{"compound": "tetragonal Pt₂CuAl", "space_group": "P4/mmm, No. 123", "method": "BEEF-vdW", "volume per atom [Å³ per atom]": 14}
{"compound": "trigonal NiTi", "space_group": "P31m, No. 157", "method": "PBEsol", "volume per atom [Å³ per atom]": 13, "expt.": "NiTi (P21/m): volume = 13.70 Å³/atom (diffraction)"}
{"compound": "monoclinic HgCd₄S₂Se₃", "space_group": "Cm, No. 8", "method": "PET-OMAD-S (machine-learned potential)", "volume per atom [Å³ per atom]": 27}
{"compound": "orthorhombic Sc₄AsSeS₂", "space_group": "Cmmm, No. 65", "method": "PET-OMAD-S (machine-learned potential)", "volume per atom [Å³ per atom]": 18}
{"compound": "BiTe2", "space_group": "C2/m", "method": "r²SCAN+D3(BJ)", "volume per atom [Å³ per atom]": 35}
{"compound": "trigonal SrMg₂Sb₂O₈", "space_group": "P-3, No. 147", "method": "MACE-MPA-0 (machine-learned potential)", "volume per atom [Å³ per atom]": 18}
{"compound": "triclinic TaVO₅", "space_group": "P-1, No. 2", "method": "PBEsol", "volume per atom [Å³ per atom]": 11, "expt.": "TaVO5 (Pnma): volume = 16.19 Å³/atom (diffraction)"}
{"compound": "monoclinic TaNbN", "space_group": "P2₁/m, No. 11", "method": "optB88-vdW", "volume per atom [Å³ per atom]": 14}
{"compound": "hexagonal GdCuCd", "space_group": "P-62m, No. 189", "method": "PBEsol", "volume per atom [Å³ per atom]": 20}
{"compound": "Na2PdZnO4", "space_group": "P2/m", "method": "vdW-DF", "volume per atom [Å³ per atom]": 12}
{"compound": "orthorhombic Al₂InAs₃", "space_group": "Cmc2₁, No. 36", "method": "PET-OMat-S (machine-learned potential)", "volume per atom [Å³ per atom]": 25}
{"compound": "tetragonal Co₃Ni₂Al₅", "space_group": "P4/mmm, No. 123", "method": "PET-OMat-S (machine-learned potential)", "volume per atom [Å³ per atom]": 12}
{"compound": "monoclinic Au₃Ag₂In₂", "space_group": "C2/m, No. 12", "method": "MACE-MPA-0 (machine-learned potential)", "volume per atom [Å³ per atom]": 20}
{"compound": "triclinic MgBeSi₂As₃P", "space_group": "P1, No. 1", "method": "HSE06", "volume per atom [Å³ per atom]": 20}
{"compound": "monoclinic CaLaGaS₄", "space_group": "P2₁/m, No. 11", "method": "SevenNet-l3i5 (machine-learned potential)", "volume per atom [Å³ per atom]": 24}
{"compound": "monoclinic Y₂PdGe", "space_group": "P2₁/m, No. 11", "method": "r2SCAN", "volume per atom [Å³ per atom]": 23}